Computed values

Calculations on a (3 1 1) slab of Pd3Se4 (Fd-3m, no. 227) with r²SCAN+rVV10 yield a work function Φ of 5.46 eV.

With r2SCAN, we obtain for V3B7 (C2/m, no. 12) a ΔE_f of -0.70 eV atom⁻¹.

Calculations on SiNF (P63mc, no. 186) with r²SCAN+rVV10 yield an average volume per atom of 11.3 Å3/atom.

With r2SCAN, we obtain for Be2La2SiO7 (P21, no. 4) a BTE-calculated LTC along the a axis at 300 K using r2SCAN of 3.51 W m-1 K-1, a κ_L along b at 300 K (r2SCAN, phonon BTE) of 4.23 W m-1 K-1, a c-axis lattice thermal conductivity at 300 K from the Boltzmann transport equation with r2SCAN of 3.93 W m-1 K-1, a thermal-conductivity-weighted median phonon mean free path at 300 K from r2SCAN BTE calculations of 58.7 nm, an average LTC at 300 K excluding isotope scattering, from r2SCAN Boltzmann transport calculations of 3.90 W m-1 K-1 and a four-phonon scattering fraction for heat-carrying modes at 300 K from the Boltzmann transport equation with r2SCAN of 5.5 %.

Calculations on Ga2MgGeN4 (I-42m, no. 121) (temperature: 300) with Boltzmann equation in the hybrid HSE06 yield an orientation-averaged phonon thermal conductivity at 300 K calculated with the HSE06 hybrid functional of 91.2 W m-1 K-1, a min. principal κ_L (300 K, BTE, HSE06) of 90.84 W m-1 K-1, a highest-to-lowest directional ratio of lattice thermal conductivity κ_l at 300 K obtained by solving the BTE with HSE06 of 1.01, a phonon ⟨Γ/ω⟩ at 300 K (HSE06, BTE) of 0.41 % and a relative coherence contribution to the lattice thermal conductivity at 300 K (BTE, HSE06) of 0.15 %.

With r²SCAN+rVV10, we obtain for cubic perovskite BaNbO3 (Pm-3m) a total magnetic moment per atom of 0.00 μ_B/atom.

With r2SCAN, we obtain for TiGa3 (I4/mmm) a bulk modulus K of 112 GPa.

Calculations on SnNi5Te2 (I4/mmm, no. 139) with r²SCAN+rVV10 yield a ΔE_f of -0.21 eV atom⁻¹.

Calculations on Na2W2O7 (Cmce) with r2SCAN yield an average volume per atom of 14.3 Å3/atom. Experimentally, it has a volume of 14.36 Å³/atom (diffraction).

Calculations on the (10-15) surface of Zr3B4N (P-6m2) with r2SCAN yield a surface energy per unit area of 2.68 J/m2.

With r²SCAN+rVV10, we obtain for Sn4CaSe5 (I4/m, no. 87) a rigidity modulus of 30 GPa and a Young's modulus E of 76 GPa.

With HSE06, we obtain for Rb2ZnAlAs2Br (P3m1) a calculated minimum vertical gap between the valence and conduction bands of 0.97 eV.

With r2SCAN, we obtain for CaHf3Pt3CuSn3Sb (R3m) a total magnetic moment per atom of 0.00 μ_B/atom.

Calculations on orthorhombic VCaO3 with r²SCAN+U yield a bulk modulus K of 185 GPa.

Calculations on Si5As2 (Cmcm, no. 63) with a learned potential, at 300 K with vibrations, on a structure that the potential relaxed and DFT didn't yield a volume at 300 K from a machine-learned potential including vibrational effects of 21.39 Å3/atom.

Calculations on Zr2RhPtCuSn2 (R3m) with r²SCAN+rVV10 yield an average volume per atom of 18.7 Å3/atom.

With Boltzmann equation in r²SCAN+rVV10, with Ga's mass set to 27, we obtain for GaAl4As5 (Cmc21) (temperature: 300, mass of: Ga, mass: 27.0) an off-diagonal share of the phonon thermal conductivity at 300 K from r2SCAN Boltzmann transport with one atomic species assigned a different mass of 1.14 %, a four-phonon scattering fraction for heat-carrying modes at 300 K from the Boltzmann transport equation with r2SCAN and an altered atomic mass for one element of 17.3 %, a Λ_50 at 300 K (phonon BTE, r2SCAN, mass of one element changed) of 321.6 nm, a BTE-calculated LTC along the a axis at 300 K using r2SCAN with one element assigned a different mass of 55.07 W m-1 K-1, a b-direction κ_ph at 300 K from the Peierls–Boltzmann equation at the r²SCAN level, with one element assigned a different atomic mass of 67.65 W m-1 K-1 and a lattice thermal conductivity along the c axis at 300 K (BTE, r2SCAN, one element's mass modified) of 66.92 W m-1 K-1.

With anisotropic Eliashberg theory in r²SCAN, we obtain for V5SiC2 (I4/mcm, no. 140) an anisotropic Eliashberg T_c (r2SCAN, with any spin-orbit correction) of 0.0 K.

With PBEsol, with HSE06's band energies, we obtain for LiAl3SnSb2 (Imm2) (carriers: holes) a hole mobility along the highest-mobility axis (full matrix elements) of 660 cm2/V·s, a hole weighted mobility μ_w of 150 cm2/V·s, a momentum scattering time of holes of 120 fs, an absolute value of the Seebeck coefficient S at p = 10¹⁸ cm⁻³ (p-type, same model) of 350 μV K⁻¹, a ρ_acoustic/ρ_total for holes, to the nearest 5% of 20 % and a hole density-of-states effective mass (HSE06 bands) of 0.38 m0.

Calculations on CaC2-type cerium dicarbide with r2SCAN yield an average volume per atom of 15.5 Å3/atom. In experiments on it, the volume is 16.21 Å³/atom (diffraction).

Calculations on a (1 1 2) slab of CTe2 (carbon ditelluride) (Cmce, no. 64) with r²SCAN+rVV10 yield a surface energy per unit area of 0.17 J/m2.

Calculations on cubic WNaO3 with r2SCAN yield a ΔE_f of -2.29 eV atom⁻¹.

Calculations on MoInCu2O4 (R-3m, no. 166) with r²SCAN+U yield a rigidity modulus of 37 GPa and a Young's modulus E of 101 GPa.

With r2SCAN, we obtain for Sn4Cu3 (R-3m, no. 166) a r2SCAN resistivity of a square wire of width 8 nm at 300 K of 22.6 micro-ohm cm.